First-principles data

MgMnTeO6 (P312), at 6 GPa by r²SCAN (remark: not the ground state) → volume per atom 10.3 Å³ per atom
Ni5Cu3 (R-3m) by EAM (force field) → volume per atom 11.2 Å³ per atom
Ga5Al3Se7S (P3m1) by rev-vdW-DF2 → volume per atom 24.6 Å³ per atom
L12 ZrIr3 (Pm-3m), at 2 GPa by HISS+SOC → volume per atom 15.1 Å³ per atom; vs experimental value: ZrIr3 (Pm-3m) at ambient pressure: volume = 15.29 Å³/atom (diffraction)